HSE run on glaserite-type Cs₁.₅Na₀.₅MoO₄, (011̄1) face, a half layer of Cs termination above O, from the bulk band edges finished: electron affinity = 0.0 eV
r²SCAN run on tantalum boride Ta₃B₄ (space group #71), boron–tantalum anti-site defect pair, charge: 0 (remark: ends as another defect, in which an exchanged atom lies far from the site that it was given) finished: energy to exchange two nearby atoms = 8.81 eV
r2SCAN with HSE06 band edges run on strontium zirconium oxide SrZrO₃ (space group #62), Cr incorporated on the Zr sublattice (CrZr) finished: emission width at 300 K (electron capture at charge 0) = 0.67 eV
r2SCAN+rVV10 with HSE06 band edges run on HgCd4Se5 (space group P3m1), Cd vacancy, site 1b at 1/3 2/3 0.1 finished: transition level above valence band (+2/0) = 0.42 eV, transition level below conduction band (+2/0) = 0.52 eV, transition level above valence band (0/-2) = 0.68 eV, transition level below conduction band (0/-2) = 0.26 eV
r2SCAN+rVV10 run on Ag3NbSe2S2 (space group Cmm2), (110) surface, ending in half a plane of Ag over Se, from the bulk band edges finished: ionization energy = 4.6 eV
r2SCAN+rVV10 run on ordered Sb₂Se₁.₅S₁.₅ (space group #11) finished: calculated least direct gap with spin-orbit coupling = 1.23 eV; vs observed: Sb2Se1.5S1.5 (alloy, Pnma): band gap 1.33 eV (nanostructure, optical absorption)
r2SCAN+rVV10 run on Cu₂SiTe₃ (space group #9), (0 1 0) face, a half layer of Cu₂Te₂ termination above CuSiTe₂, from the bulk band edges finished: ionization energy = 4.5 eV
r²SCAN run on gadolinium boride GdB₁₂ (space group #225), (1 0 0) face, GdB₄ termination above 4 B finished: work function = 3.6 eV
HSE run on bromellite (BeO), vacancy-H pair (Va_{Be}–Hᵢ) finished: metastable transition level above valence band (-2/-3) = 6.04 eV, metastable transition level below conduction band (-2/-3) = 3.54 eV
r²SCAN run on ZnGaAlO4 (space group Imma), (100) surface, ending in half a plane of O over half a plane of Al, half a plane of O and ZnGaO2 finished: calculated gap at face = 2.46 eV
r2SCAN with HSE06 band edges run on zinc titanium fluoride ZnTiF₆ (space group #148), O incorporated on the F sublattice (OF), growth conditions most conducive to defect formation finished: formation energy with Fermi level in mid gap = 1.97 eV
r2SCAN with HSE06 band edges run on BaSnSi3O9 (space group P-6c2), Si on Sn's site finished: zero phonon line (electron capture at charge +1) = 4.69 eV, relaxation energy (electron capture at charge +1) = 1.39 eV, mean phonon energy (electron capture at charge +1) = 83 meV, lower bound on the Huang Rhys factor (electron capture at charge +1) = 16.7, classical barrier to nonradiative capture (electron capture at charge +1) = 1.97 eV, emission peak if radiative (electron capture at charge +1) = 3.30 eV
r²SCAN run on chromium silicide Cr₅Si₃ (space group #140), dilute Ir impurity (remark: it replaces Cr) finished: heat of solution at saturation = 0.83 eV, change of volume = 3.6 Å³ per solute atom, solute moment = 0.1 μB
HSE run on Cu10Hg3Zn2Sn5S20 (space group C2), (001) surface, ending in Hg over S, Cu, S, Sn and S, from the bulk band edges finished: ionization energy = 5.8 eV
r²SCAN run on strontium aluminum oxide Sr₂Al₆O₁₁ (space group #58), neutral vacant Al site (VAl), Wyckoff position 8h (0.01, 0.43, 0.32), in the Al-rich limit finished: unrelaxed formation energy = 13.42 eV, change of net moment = 1 μB
r2SCAN+rVV10 run on Tl₂HfI₅Cl (space group #107) finished: nearest neighbours (Hf–Cl) = 2.39 Å, nearest neighbours (Hf–I) = 2.80 Å, nearest neighbours (Tl–I) = 3.69 Å